First-principles data

GaSe (P-6m2), (0001) surface; r2SCAN+rVV10; E_vac − E_CBM (semilocal DFT): 4.05 eV; semilocal IP: 5.29 eV [observed: GaSe (P-6m2): ionisation energy = 5.4 eV (ultraviolet photoemission in ultrahigh vacuum); GaSe (phase not stated): electron affinity = 3.35 eV]